First-principles data

4H-SnS2 (P63mc), sheet, 3 layers; PBE+D3(BJ); theoretical smallest direct gap 1.577 eV; vs measured: bulk SnS2 (P-3m1): smallest direct gap = 2.88 eV (optical measurement)
wurtzite MgO (P63mc); DFT-PBE; theoretical smallest direct gap 3.264 eV; vs measured: MgO (Fm-3m): band gap = 7.77 eV (reflectance)